Simulation summary

At the OFR2 level, AlZrCN [R3m] shows an average volume per atom of 11 Å3/atom.
According to AM05, YPt<sub>2</sub>Pd [P4/mmm] has an average volume per atom of 17 Å3/atom.
According to r2SCAN+D3(BJ)-ATM, AlVO<sub>4</sub> (aluminum vanadate) [Cmcm] has an average volume per atom of 11 Å3/atom.
According to vdW-DF3-opt2, β-silicon nitride has an average volume per atom of 11 Å3/atom. Measurements on it find a volume of 10.39 Å³/atom (150 K, diffraction).
At the rSCAN level, L12 Pd<sub>3</sub>Sn [Pm-3m] ((110) in-plane biaxial strain of +3%) shows an average volume per atom of 17 Å3/atom. In experiments on unstrained Pd3Sn (Pm-3m), the volume is 15.61 Å³/atom (diffraction).
According to DFT-PBEsol, ordered Zn<sub>0.5</sub>Hg<sub>0.5</sub>Te [Pmn2<sub>1</sub>] (at 1 GPa) has an average volume per atom of 30 Å3/atom.
According to GFN1-xTB (tight binding), Mo3S4SeTe [Cm] (at 2 GPa) (remark: doubtful: it relaxed to a cell whose proportions differ from the given one's by over 8%) has an average volume per atom of 18 Å3/atom.
At the DFT-PBEsol level, Ti<sub>3</sub>CuAl<sub>2</sub> [P2/m] shows an average volume per atom of 15 Å3/atom.
At the DFT-PBEsol level, K2RbNbO4 [I-4] shows an average volume per atom of 22 Å3/atom.
At the MACE-MPA-0 (machine-learned potential) level, MgAlGaSnAs<sub>4</sub> [I-4] (at 1 GPa) shows an average volume per atom of 26 Å3/atom.
At the r2SCAN+SOC level, CdHg<sub>3</sub>SeTe<sub>3</sub> [Amm2] shows an average volume per atom of 34 Å3/atom.
At the vdW-DF3-opt2 level, In3BN4 [P-43m] (at 9 GPa) shows an average volume per atom of 12 Å3/atom.